Simulation summary

* RbLi2ScAs2 (P-3m1): DFT (LDA) computed smallest valence-to-conduction band gap at the same k-point 0.747 eV
* NiZnSi (P42/mmc): DFT (LDA) mean density of states in a window of roughly ±0.2 eV centred on EF 0.468 states/eV per atom
* Zr2VZn (P4/mmm): MACE-MPA-0 (machine-learned potential) bulk modulus B 86 GPa
* CuSiO3 (Pmma): PET-OMat-S+D3(BJ) (machine-learned potential) (remark: not the ground state) mean atomic volume 11.6 Å³/atom; vs lab value: CuSiO3 (R-3): volume = 15.50 Å³/atom (diffraction)